Computed values

According to DFT-r2SCAN, tetragonal Ga₂Se₃ (digallium triselenide) (I4₁md, tetragonal) (biaxially strained by +2.4% in the (001) plane) has a static permittivity of 8.0.
At the DFT-HSE06 level, hexagonal LaPtP (P6̄m2, hexagonal) (remark: without LO-TO splitting) shows a top optical phonon of 261 cm-1.
According to DFT (LDA), YInCO (R-3m) has a theoretical smallest direct gap of 0.551 eV.
At the HLE17 level, monoclinic Sr₆Bi₃IBr₂ (C2/m, monoclinic) ((001)-plane biaxial strain: +4.5%, cell clamped out of plane) shows a theoretical band gap of 1.65 eV.
According to DFT-r2SCAN, Ta6CN2 (P312) has an energy of formation of -0.94 eV/atom.
According to PBEsol+D3(BJ), rhombohedral Mg₂Cd₃S₄Se (R3m, rhombohedral) (remark: doubtful: it includes the strain energy of another functional's geometry) has an energy of formation of -0.92 eV/atom.
At the DFT-r2SCAN level, rhombohedral potassium niobium oxide (+1.5% [11̄00] uniaxial strain) shows a static permittivity of 45.6. Experiment gives unstrained KNbO3 (Amm2) a static permittivity of 700 (293 K, approximate value).
At the DFT-r2SCAN level, hcp Au (P63/mmc) shows a density of 18.58 g/cm³, a mean distance to the nearest neighbour of 2.888 Å, a lattice constant a of 2.888 Å, a lattice constant c of 4.875 Å and a shortest distance from Au to another atom of 2.888 Å. When it is measured, a = 2.9, c = 4.88 Å (diffraction). When Au (Fm-3m) is measured, the density is 19.3 g/cm³ (pure).
At the PET-OMat-S (machine-learned potential) level, cubic CaAgRhH₆ (F4̄3m, cubic) (-1.5% [001] uniaxial strain) shows an energy relative to the unstrained cell of 0.455 meV/atom and a uniaxial stress, positive in tension of -1.017 GPa.
According to BEEF-vdW, trigonal KSbS₂ (P3̄m1, trigonal) has a hole mass (harmonic mean over directions) of 1.093 m_e, a shear modulus (Hill average) of 22.12 GPa, a Young's modulus (Hill average) of 55.66 GPa, an elastic constant C11 of 69.92 GPa and an elastic constant C12 of 25.35 GPa.
At the CHGNet 0.3.0+D3(BJ) (machine-learned potential) level, tetragonal CuGaI₄ (I4̄, tetragonal) (2 GPa) shows a volume of 31.3 Å³/atom. In the lab, CuGaI4 (I-4) at ambient pressure shows a volume of 35.91 Å³/atom (diffraction).
According to DD-r2SCANH, cubic YGaF₆ (Fm3̄m, cubic) has a theoretical smallest direct gap of 13.13 eV.
According to r2SCAN+D3(BJ), rhombohedral HfTi₂Se₆ (R3̄, rhombohedral) has a volume of 23.0 Å³/atom.
At the r2SCAN+D3(BJ) level, monoclinic Bi₃SbSe₄Te₂ (Cm, monoclinic) shows a density of 7.200 g/cm³, a mean distance to the nearest neighbour of 2.922 Å, a lattice constant a of 20.11 Å, a lattice constant b of 4.192 Å, a lattice constant c of 7.275 Å and a β of the conventional cell of 96.92 °.
According to r2SCAN+D3(BJ), triclinic ordered SnS₁.₅Se₀.₅ (P1̄, triclinic) (biaxially strained by +1.6% in the (100) plane) has a volume of 24.7 Å³/atom.
According to vdW-DF-C09, cubic PdSi₂ (Fm3̄m, cubic) has a volume of 16.4 Å³/atom.
According to DFT-HSE06, trigonal ordered ZnS₀.₂₅Te₀.₇₅ (P3m1, trigonal) has a theoretical smallest direct gap of 1.357 eV and a hole mass (harmonic mean over directions) of 0.297 m_e.
At the DFT-PBEsol level, YWO4 (Cmmm) (-2% biaxial strain in the (001) plane) shows a lowest optical phonon at the zone centre (negative if imaginary) of -56.34 cm⁻¹.
According to DFT-PBEsol, HfZrTi2Ta4Ge4 (Amm2) (at 16 GPa) has a volume of 16.0 Å³/atom.
According to M06, hexagonal BaAgP (P6̄m2, hexagonal) (-1.5% [0001] uniaxial strain) has a theoretical smallest direct gap of 2.079 eV.
At the BEEF-vdW level, rhombohedral MgCdSeTe (R3m, rhombohedral) shows a lowest optical phonon at the zone centre (negative if imaginary) of 42.04 cm⁻¹.
According to PET-OMAD-S (machine-learned potential), orthorhombic TiSi₃O₈ (Cmmm, orthorhombic) has a bulk modulus of 267 GPa.
At the DFT-PBEsol level, tetragonal Nb₂Al (I4/mmm, tetragonal) (remark: without LO-TO splitting) shows a top optical phonon of 313 cm-1.
At the DFT-PBEsol level, monoclinic SrCaAg₄S₄ (C2/m, monoclinic) (remark: without LO-TO splitting) shows a top optical phonon of 273 cm-1.
According to DFT-HSE06, monoclinic Mg₂SnS₃O (Cm, monoclinic) (shear strain of +3.6% between the [001] and [010] directions) has a lowest optical phonon at the zone centre (negative if imaginary) of 84.74 cm⁻¹.
At the DFT-PBEsol level, tetragonal CaNiGe (P4/nmm, tetragonal) shows a resistivity from phonons at 300 K (in the basal plane) of 24.91 μΩ cm, a resistivity from phonons at 300 K (along c) of 55.26 μΩ cm, an electron-phonon coupling constant λ of 0.456 and an electrons' mean free path at 300 K of 4.668 nm.
At the DFT-r2SCAN level, orthorhombic InAl₂NAs₂ (Immm, orthorhombic) (remark: doubtful: it relaxed to a cell whose proportions differ from the given one's by over 8%) shows a density of states within about 0.2 eV of the Fermi level of 0.216 states/eV per atom.
According to DFT-r2SCAN, MgRh2PtB (P4/mmm) has a resistivity times mean free path, ρλ (along c) of 13.14 10⁻¹⁶ Ω m².
At the PET-OMat-S (machine-learned potential) level, KAg3ZrSe4 (P-43m) (+0.8% uniaxial strain along [110]) (remark: without LO-TO splitting) shows a top optical phonon of 273 cm-1.
At the HISS level, tetragonal KRbH₂I₄ (I422, tetragonal) (remark: doubtful: it includes the strain energy of another functional's geometry) shows an energy of mixing from RbHI2 and KHI2 in the I4/mcm structure of 1.852 meV/atom.
According to DFT-PBEsol, Al5AsSb4 (R3m) has a hole mass (harmonic mean over directions) of 0.185 m_e.
According to PET-OMat-S (machine-learned potential), tetragonal Ti₄FeNi (P4/mmm, tetragonal) has an elastic constant C44 of 62.38 GPa, a Poisson's ratio (Hill average) of 0.311, a longitudinal speed of sound in a polycrystal of 6.114 km/s, a transverse speed of sound in a polycrystal of 3.199 km/s and an elastic Debye temperature of 438.3 K.